{"formula": "Ba2CaWO6", "sg": "I4/m", "case": "neutral Ba-on-Ca antisite, 40-atom cell", "xc": "HSE06@PBE", "computed maximum gap around the Fermi energy [eV]": 4.622, "computed energy gap between occupied and unoccupied states [eV]": 4.622, "experimental value": "undoped Ba2CaWO6 (I4/m): band gap 3.6 eV (powder, diffuse reflectance)"}
{"formula": "Sb2SeTe2", "case": "two-dimensional crystal", "xc": "HSE06", "computed maximum gap around the Fermi energy [eV]": 1.104, "computed energy gap between occupied and unoccupied states [eV]": 1.104}
{"formula": "rhombohedral KBe2BO3F2", "sg": "R32", "xc": "HSE06", "computed maximum gap around the Fermi energy [eV]": 8.131, "computed energy gap between occupied and unoccupied states [eV]": 8.131, "experimental value": "optical gap 9.7 eV (7 K, lowest)"}
{"formula": "hexagonal NaNbS2", "sg": "P63/mmc", "xc": "PBE", "computed maximum gap around the Fermi energy [eV]": 0.605, "computed energy gap between occupied and unoccupied states [eV]": 0.605}
{"formula": "orthorhombic MgSiN2", "case": "neutral native Mg interstitial (Mg_i), simulation box of 32 atoms", "xc": "HSE06@PBE", "computed maximum gap around the Fermi energy [eV]": 2.670, "computed energy gap between occupied and unoccupied states [eV]": 2.670, "experimental value": "undoped MgSiN2 (wurtzite-type superstructure, orthorhombic, Pna21): band gap 5.6 eV (powder, X-ray absorption and emission spectroscopy)"}
{"formula": "marcasite FeS2", "sg": "Pnnm", "case": "neutral S monovacancy (V_S), simulation box of 24 atoms", "xc": "HSE06", "computed maximum gap around the Fermi energy [eV]": 1.693, "computed energy gap between occupied and unoccupied states [eV]": 1.693}
{"formula": "hexagonal CdS", "xc": "PBE+D3(BJ)", "computed maximum gap around the Fermi energy [eV]": 1.238, "computed energy gap between occupied and unoccupied states [eV]": 1.238, "experimental value": "band gap 2.42 eV (hexagonal)"}
{"formula": "tetragonal WO3", "sg": "P4/nmm", "xc": "PBEsol", "computed maximum gap around the Fermi energy [eV]": 0.570, "computed energy gap between occupied and unoccupied states [eV]": 0.570, "experimental value": "WO3 (P21/c): band gap 2.8 eV (n-type)"}
{"formula": "hexagonal W3MoS8", "sg": "P-6m2", "xc": "HSE06@PBE", "computed maximum gap around the Fermi energy [eV]": 1.389, "computed energy gap between occupied and unoccupied states [eV]": 1.389, "experimental value": "Mo0.25W0.75S2 (alloy, P63/mmc): band gap 2.27 eV (1 layer, 300 K, scanning tunnelling spectroscopy)"}
{"formula": "Mg2SiO4", "sg": "Fd-3m", "case": "Ag substituting for Mg, 1 in 16", "xc": "r2SCAN", "computed maximum gap around the Fermi energy [eV]": 3.830, "computed energy gap between occupied and unoccupied states [eV]": 0.000, "experimental value": "undoped Mg2SiO4 (forsterite, Pnma): band gap 7.8 eV"}
{"formula": "hexagonal Y4As2S3", "sg": "P-6m2", "xc": "r2SCAN", "remark": "doubtful: the k-points may have missed a band edge, or a crossing of bands", "computed maximum gap around the Fermi energy [eV]": 0.275, "computed energy gap between occupied and unoccupied states [eV]": 0.275}
{"formula": "orthorhombic WMo3S8", "sg": "Pmm2", "xc": "PBE", "computed maximum gap around the Fermi energy [eV]": 0.765, "computed energy gap between occupied and unoccupied states [eV]": 0.765}